Computed values

MoPt2-type VPt$_2$, under biaxial strain of +2% in the (001) plane by PET-MAD-S 1.6 (machine-learned potential) → volume 14.7 Å³/atom [experiment: unstrained VPt2 (Immm): volume 14.39 Å³/atom (diffraction)]